Computed values

* Mg2NbPd3 intermetallic (P4/mmm): r²SCAN unit cell dimension a 2.940 Å, cell parameter along the c axis 10.94 Å, density 8.093 g/cm³, average nearest-neighbour interatomic distance 2.749 Å, mean bond length at the Pd site for 12-fold coordination 2.824 Å
* Cu2HgBrCl2I (P1), +0.8% biaxial strain in the (001) plane: PBEsol (remark: without LO-TO splitting) highest Γ-point phonon frequency 246 cm⁻¹
* potassium silver zirconium fluoride KAgZrF6 (P312): HSE06 average volume per atom 19 A^3/atom
* WMoRu4Ag2 intermetallic (Amm2): PET-OMAD-S (machine-learned potential) Voigt–Reuss–Hill shear modulus 79.91 GPa, Hill-averaged Young's modulus 214.5 GPa, Poisson's ratio (Hill) 0.342, speed of sound (longitudinal, polycrystalline) 5.090 km s⁻¹, vt (polycrystal) 2.492 km s⁻¹, Debye temperature from elastic constants 341.6 K
* RbBaBi (P4/nmm): PBEsol electron effective mass m* 0.21 m_0
* scandium indium aluminum nitride Sc2InAlN4 (R-3m), +1% uniaxial strain parallel to [0001]: HSE06 calculated lowest direct band-gap energy E_dir 3.372 eV
* zinc mercury telluride ZnHgTe2 (P3m1): Stillinger-Weber (force field) softest optical mode frequency at q = 0 (negative if unstable) 28.98 cm⁻¹
* SnGe2Si5 (Pmm2), (100)-plane biaxial strain: -1.2%: OFR2 calculated band gap 0.2 eV
* potassium gold oxide KAuO2 (Cmcm), (001)-plane biaxial strain: -1.5%: DSH calculated lowest direct band-gap energy E_dir 5.693 eV
* ZnCd3Se2Te2 (Amm2): r²SCAN density 5.595 g/cm³, average nearest-neighbour interatomic distance 2.628 Å, unit cell dimension a 4.420 Å, lattice constant b 8.803 Å, cell parameter along the c axis 12.45 Å, mean Zn-site bond distance (CN = 4) 2.596 Å
* Cs2RbRhCl6 (Fm-3m), +3% shear strain between [110] and [001]: r²SCAN E_strain 0.393 meV/atom, shearing stress 0.131 GPa
* SnGe2SiTe8 (P-4): r²SCAN (remark: doubtful: it relaxed to a cell whose proportions differ from the given one's by over 8%; without LO-TO splitting) highest Γ-point phonon frequency 368 cm⁻¹
* Sr3Sc2O6 (I4/mmm): PET-MAD-S 1.6+D3(BJ) (machine-learned potential) Voigt–Reuss–Hill shear modulus 55.74 GPa, Hill-averaged Young's modulus 143.1 GPa, C11 172.5 GPa, C12 101.9 GPa, C13 65.51 GPa, C33 182.9 GPa
* Cs2GeCl5I (I4mm): HISS calculated band gap 2.6 eV
* Ti2TaSi2 (P4/mbm): LDA formation energy -0.8 eV per atom
* AlVO4 (C2/m): PBEsol formation energy -2.7 eV per atom
* CoAsO4 (C2/m), (100)-plane biaxial strain: +1.2%: r2SCAN+D3(BJ) softest optical mode frequency at q = 0 (negative if unstable) 236.8 cm⁻¹
* La2PSb (P4/mmm): r2SCAN+rVV10 average volume per atom 31 A^3/atom
* C11b Ti2Pd: r²SCAN average volume per atom 16 A^3/atom; vs experiment: volume 16.00 Å³/atom (diffraction)
* TaO2H (R3m): LDA formation energy -1.9 eV per atom
* Hf3Fe2Ni intermetallic (P4/mmm): PBEsol softest optical mode frequency at q = 0 (negative if unstable) 62.58 cm⁻¹
* Zn3Sb6SeS2 (Cm): rVV10 (remark: doubtful: it relaxed to a cell whose proportions differ from the given one's by over 8%) K0 33 GPa
* SrMgAl4 intermetallic (P6/mmm): r²SCAN near-Fermi-level density of states (DOS, window half-width ≈ 0.2 eV) 0.476 states/eV per atom
* PbZn3SeTe3 (Pmm2), on the lattice of PbCd3SeTe3: PBEsol softest optical mode frequency at q = 0 (negative if unstable) 37.03 cm⁻¹, ε∞ (isotropic average) 9.354, polarization-averaged long-wavelength refractive index 3.058